Calculated properties

HSE06+D3 gives InGa3Te3S in P3m1 a calculated smallest direct gap of 1.303 eV.
r2SCAN50 predicts that AgInO$_{8}$Te$_{2}$ in C2/m has a calculated smallest direct gap of 5.560 eV.
HSE06 predicts that Cd$_{2}$S$_{3}$SeSn$_{2}$ in Cm has a calculated smallest direct gap of 2.078 eV and a hole mass (harmonic mean over directions) of 0.792 m_e.
rVV10 predicts that HfO$_{8}$SiZr$_{2}$ in I$\bar{4}$2m (external pressure of 20 GPa) has a calculated smallest direct gap of 4.652 eV.
PBEsol gives cadmium diarsenide (CdAs$_{2}$) in I4$_{1}$22 (uniaxially strained by -2.4% along [110], zero transverse strain) a calculated smallest direct gap of 0.803 eV.
HSE06 gives CdHg$_{2}$Se$_{5}$Zn$_{2}$ in R3m a calculated smallest direct gap of 0.815 eV and a hole mass (harmonic mean over directions) of 0.184 m_e.
r2SCAN0 predicts that Cd3ZnSe3Te in Cm (at 3 GPa) has a calculated smallest direct gap of 2.389 eV.
PBE0 predicts that Cd$_{2}$MgTe$_{4}$Zn in R3m has a calculated smallest direct gap of 2.482 eV.
DD-r2SCANH gives AuCs$_{2}$F$_{6}$Li in I4/mmm (shear strain of +4.5% between the [110] and [001] directions) a calculated smallest direct gap of 6.331 eV.
HSE06 gives Cl$_{6}$InK$_{2}$Tl$_{3}$ in C2 a calculated smallest direct gap of 3.615 eV.
HSE06 predicts that palmierite-type strontium orthovanadate ((10$\bar{1}$0)-plane biaxial strain: +3%, cell clamped out of plane) has a calculated smallest direct gap of 5.388 eV. When unstrained Sr3V2O8 (R-3m) is measured, the band gap is 3.45 eV (powder, 295 K, UV-visible diffuse reflectance).
PBEsol predicts that KNaTa2O6 in Fm-3m (-1.5% biaxial strain in the (001) plane) has a calculated smallest direct gap of 2.192 eV.